- δ-gallium(II) selenide in P6_3mc, hexagonal, freestanding sheet, 1 ML: HSE06@PBE theoretical band gap 2.85 eV [experiment: GaSe (P63mc): band gap = 3.5 eV (film, 1 layer, 77 K, scanning tunnelling spectroscopy)]
- Zr4CP4(100) surface in I4/mmm, tetragonal, slab thickness = 9.2 Å: HSE06+D3(BJ) theoretical band gap 0.21 eV
- CuPt-ordered InGaSb2 in R3m, rhombohedral: DFT-PBEsol theoretical gap between filled and empty levels 0.000 eV
- manganese(II) tungstate (MnWO4) in P2/c, monoclinic: DFT-PBEsol lattice constant a 4.733 Å, lattice constant b 5.712 Å, lattice constant c 4.983 Å, density 7.465 g/cm³, mean distance to the nearest neighbour 1.897 Å, β of the conventional cell 91.16 ° [experiment: a = 4.83, b = 5.76, c = 4.994 Å (X-ray diffraction, on the paper's own axes), density = 7.12 g/cm³ (huebnerite, specific gravity)]
- Si3C2Ge in I-4m2, (100) surface, 4.9 Å film: PET-OMAD-S (machine-learned potential) surface energy 1.59 J/m²
- Si2GeSn(11-20) surface in R3m, rhombohedral, film thickness: 8.1 Å, termination: H: DFT-PBEsol electron affinity 3.53 eV
- AlGa2BN4 in Amm2, orthorhombic: DFT-PBEsol static permittivity 18.3
- BeGeS3 in R3m, rhombohedral, substitutional B on the Ge site (B_{Ge}), 1 of 7 replaced: DFT (LDA) net spin moment of the cell 0.996 μB, largest spin moment on one atom 0.138 μB
- AuAg(11-20) surface in R-3m, rhombohedral, slab thickness = 5.9 Å: DFT-PBE work function 4.52 eV
- Ge3Si5 in P1, In substituting for Si (site 5 of 5), 1 in 20: DFT-PBEsol substitution energy 1.26 eV
- MgGeNP in P3m1, trigonal: DFT-PBEsol static permittivity 11.3
- In2AlN3 in Cmc21: DFT-PBEsol volume 13.6 Å³ per atom
- TaMoS2Se2 in P-6m2, hexagonal, substitutional Nb on the Ta site (Nb_{Ta}), 1 of 4 replaced: MACE-MPA-0 (machine-learned potential) (remark: doubtful: it includes the strain energy of another functional's geometry) substitution energy -0.08 eV
- FePbGeTaO6 in F-43m, cubic: DFT-PBE density of states within about 0.4 eV of the Fermi level 0.478 states/eV per atom, spin polarisation near the Fermi level -31.94 %, largest spin moment on one atom 2.216 μB
- SnSiGe2 in R3m, (11-20) surface, 6.3 Å film, hydrogen-capped: DFT-PBE electron affinity 3.53 eV
- HfTiZr2Si4O16 in C2, monoclinic: DFT-PBE lattice constant a 6.680 Å, lattice constant b 10.55 Å, lattice constant c 6.680 Å
- GaAl4Sb5(11-20) surface in R3m, rhombohedral, slab thickness = 4.4 Å: DFT-PBEsol ionization potential 5.09 eV
- indium monobismuthide (InBi), (100) thin film, ~10 Å thick: DFT-PBE density of states within about 0.2 eV of the Fermi level 0.400 states/eV per atom
- Ni3RuPt2 in C2/m, Cu substituting for Ni (site 1 of 2), 16.7% Cu: DFT-PBEsol density of states within about 0.4 eV of the Fermi level 1.464 states/eV per atom, spin polarisation near the Fermi level -7.01 %, net spin moment of the cell 1.291 μB, largest spin moment on one atom 0.319 μB
- VSi3C4 in P3m1: DFT-r2SCAN density of states within about 0.4 eV of the Fermi level 0.190 states/eV per atom, spin polarisation near the Fermi level 41.72 %, largest spin moment on one atom 0.630 μB
- beta-Si3N4 in P63/m, neutral N vacancy (site 1 of 2), 28-atom cell: DFT-PBEsol net spin moment of the cell 1 μB, largest spin moment on one atom 0.106 μB
- SnGeSSe in R3m, neutral Se interstitial, 28-atom cell, from the pure elements: DFT-r2SCAN defect formation energy 1.36 eV
- Ga5AlN5P in P3m1, trigonal: DFT (LDA) density of states within about 0.4 eV of the Fermi level 0.058 states/eV per atom
- LaThW2B8 in Amm2: revTPSS (remark: doubtful: it includes the strain energy of another functional's geometry) energy of mixing from ThWB4 and LaWB4 in the Cmmm structure -4.090 meV/atom
- Si2CN4(100) surface in Aea2, orthorhombic, slab thickness = 11.0 Å: HSE06@PBE electron affinity 2.31 eV
- Hf2TaS5Se in P3m1, trigonal, neutral S monovacancy (V_{S}) (site 5 of 5), 36-atom host supercell: PBE+D3(BJ) mean outward shift of the defect site's first shell of neighbours 0.380 Å, largest shift of a host atom 0.410 Å
- NaLiPtH4 in I-4m2, tetragonal: DFT-r2SCAN volume 11.3 Å³ per atom
- Fe2TeO6 in P42/mnm: DFT-PBE (remark: not the ground state) lattice constant a 4.677 Å, lattice constant c 8.962 Å [experiment: a = 4.606, c = 9.092 Å (diffraction)]
- CdBiO2Cl in P2_1/m, monoclinic, freestanding sheet, 1 ML: PBE0@PBE theoretical smallest direct gap 5.095 eV
- Si2TeS3 in C2, monoclinic, neutral S on the Te site (S_{Te}), relative to the pure elements, supercell of 36 atoms: DFT-PBE defect formation energy -0.86 eV
- LiH2N in C2, monoclinic, substitutional O on the N site (O_{N}), 1 of 8 replaced: DFT-PBEsol lattice constant a 7.012 Å, lattice constant b 10.24 Å, lattice constant c 5.175 Å, mean distance from the doped site to its 2 nearest neighbours 1.016 Å, change in volume per atom 6.498 %
- elemental silicon (Si), (001)-oriented surface, film thickness: 5.5 Å, termination: H: GLLB-SC theoretical smallest direct gap 3.225 eV [experiment: bulk Si (Fd-3m): smallest direct gap = 3.29 eV (single crystal, 300 K, low-field Schottky-barrier electroreflectance)]